Crystal, Space group, System, lab value, Method, Remark, Result
TiVO4, P-421m, -, -, MACE-MPA-0 (machine-learned potential), without LO-TO splitting, highest optical phonon frequency at Γ 717 cm-1
BaO2, Immm, "neutral Ba vacancy, under -1.6% of biaxial strain in the (100) plane, 24-atom cell, O-rich", -, GGA-PBE, doubtful: it includes the strain energy of another functional's geometry, E_form 0.58 eV
HfO2, Pbca, "F-on-O substitution (F_O) (4-fold site), 1 in 32", -, GGA-PBEsol, -, energy of substitution 2.07 eV
HgMg2SeTe2, Imm2, "(100) surface, 9.0 Å film", -, PBEsol+D3, -, VBM depth below vacuum 5.48 eV
NbMo2S6, Cm, "nanosheet, 2 layers", -, PBE+D3(BJ), -, cleaving energy 0.64 J/m^2
Zn7S4Se2Te, R3m, "In-on-Zn substitution (In_Zn) (site 5 of 7), 1 in 21", -, r²SCAN, -, energy of substitution 1.88 eV
Al6Ga2PAs7, Cm, -, -, r²SCAN, -, volume per atom 22.6 Å3/atom
K4SnTe4, P-43m, "neutral Te-site vacancy (V_Te), 36-atom cell, from the pure elements", -, GGA-PBEsol, -, E_form 0.67 eV
B2 NiAl, Pm-3m, "(110) facet, 4.0 Å film", "work function 4.8 eV (single crystal, (110) face)", GGA-PBEsol, -, electron work function 4.84 eV
HfLiGa, P-6m2, "(11-20) facet, 11.0 Å film", -, r²SCAN, doubtful: it includes the strain energy of another functional's geometry, specific surface energy 1.50 J/m^2
Pd3Li, Pm-3m, "(111) facet, 4.5 Å film", -, r²SCAN, -, DOS within ~0.2 eV of EF 1.019 states/eV per atom
Mo5WRe2, P-4m2, -, -, GGA-PBEsol, -, DOS within ~0.4 eV of EF 0.776 states/eV per atom; enthalpy of mixing ΔH_mix from the Pm-3n end members W3Re and Mo3Re -2.642 meV/atom
WMoS4, Pmmn, -, "WMoS4 (alloy, P63/mmc): band gap 1.4 eV (photoluminescence at ambient conditions)", PBE0@PBE, -, computed bandgap 2.10 eV
TaVN, P4/nmm, -, -, GGA-PBE, -, DOS within ~0.2 eV of EF 0.493 states/eV per atom; G_VRH 150.8 GPa; Young's modulus E in the Hill approximation 383.1 GPa; elastic constant C11 497.5 GPa; elastic constant C12 212.8 GPa; elastic constant C13 166.5 GPa
In3Ga2P4As, Imm2, "(010) facet, 8.1 Å film", -, r²SCAN, -, electron affinity χ 4.01 eV
HfVO4, P21, "(001) facet, 14.9 Å film", -, LDA, -, electron work function 3.02 eV
NaLi2N3O6, Imm2, -, -, r2SCAN0, -, computed bandgap 5.06 eV
In2TeS, -, nanosheet, -, r²SCAN, doubtful, electron affinity χ 4.09 eV
Mg4SiGe, R-3m, "neutral Ge-on-Si antisite, under +1.6% of biaxial strain in the (0001) plane ({111} on the underlying cubic axes), 24-atom cell", -, GGA-PBEsol, -, computed HOMO-LUMO energy gap ΔEHL 0.028 eV
Pt3TeS3Se2, Cm, "neutral Se vacancy (site 2 of 2), 27-atom cell", -, r2SCAN+rVV10, -, DOS within ~0.4 eV of EF 0.265 states/eV per atom
α-Bi2SeO5, Aem2, -, -, r2SCAN+D3(BJ), -, computed max. energy gap near EF 3.391 eV; computed HOMO-LUMO energy gap ΔEHL 3.391 eV
Ti2VCN2, Immm, "(010) facet, 4.2 Å film", -, GGA-PBEsol, -, DOS within ~0.2 eV of EF 0.488 states/eV per atom
Ti3Ta2Nb3C4, P3m1, "Cl-on-C substitution (Cl_C) (site 1 of 4), 25% Cl", -, GGA-PBEsol, -, a 3.035 Å; c 21.87 Å; ⟨d⟩ from the doped site to its 6 NNs 2.762 Å; ΔV_atom/V_atom 9.169 %
ilmenite NiTiO3, R-3, "Fe substituting for Ni, 12.5% Fe", -, GGA-PBEsol, not the ground state, total magnetic moment per cell 18 Bohr magnetons; largest local spin magnetic moment μ_spin 3.525 Bohr magnetons